DFT results

r2SCAN+D3 gives portlandite slaked lime a calculated Eg (direct) of 5.00 eV.
LAK gives ZnB12O14(OH)10 (space group P21/c) a calculated Eg (direct) of 6.31 eV.
Experiment gives LuMnO3 (P63cm) a smallest direct gap of 1.5 eV (film, direct Tauc plot). B3LYP predicts that LuMnO3 (space group P63cm) has a calculated Eg (direct) of 2.92 eV.
LC-ωPBE predicts that OsSb2 (space group Pnnm) (on the r2SCAN structure) has a calculated Eg (direct) of 5.65 eV.
In the lab, NaSc(SeO3)2 (Pnma) shows an optical gap of 5.5 eV (298 K, UV-vis diffuse reflectance). revPBE gives orthorhombic NaSc(SeO3)2 (space group Pnma) a calculated Eg (direct) of 3.93 eV.
Experimentally, Bi2Fe4O9 (Pbam) has a smallest direct gap of 2.8 eV (film, optical). vdW-DF-cx gives orthorhombic Bi2Fe4O9 (space group Pbam) a calculated Eg (direct) of 0.62 eV.
PBE0 gives dwornikite (NiSO4·H2O) a calculated Eg (direct) of 6.41 eV.
Measurements on InP (F-43m) find a band gap of 1.35 eV (cubic (-43m)). QSGW predicts that indium phosphide (structure relaxed with r2SCAN+rVV10) has a calculated Eg (direct) of 1.62 eV.
an optimally tuned hybrid with spin-orbit coupling predicts that trigonal ZrSeS (space group P3m1) (structure relaxed with r2SCAN+rVV10) has a calculated Eg (direct) of 2.06 eV.
Measurements on CaS (Fm-3m) find a smallest direct gap of 5.3 eV. r2SCANh gives rock-salt CaS (space group Fm-3m) a calculated Eg (direct) of 4.30 eV.
HSE06, corrected for spin-orbit coupling predicts that orthorhombic BaSn2S5 (space group Pccn) has a calculated Eg (direct) of 2.68 eV.
r2SCAN0 predicts that monoclinic K2AgIn3Se6 (space group C2/c) has a calculated Eg (direct) of 3.05 eV.
In the lab, CoAs3 (Im-3) shows a band gap of 0.18 eV (skutterudite, polycrystal, hot-pressed, resistivity). r2SCAN gives skutterudite cobalt triarsenide (space group Im-3) a calculated Eg (direct) of 0.16 eV.
DD-r2SCANH with spin-orbit coupling gives orthorhombic K2AgVS4 (space group Fddd) (structure relaxed with r2SCAN+rVV10) a calculated Eg (direct) of 3.06 eV.
In experiments on Eu2ZnGe2OS6 (P-421m), the band gap is 2.35 eV (powder, diffuse reflectance). PBE0 gives tetragonal Eu2ZnGe2OS6 (space group P-421m) a calculated Eg (direct) of 2.74 eV.
QSGW with the vertex gives layered LiCoO2 (space group R-3m) (on the r2SCAN+U structure) a calculated Eg (direct) of 3.50 eV.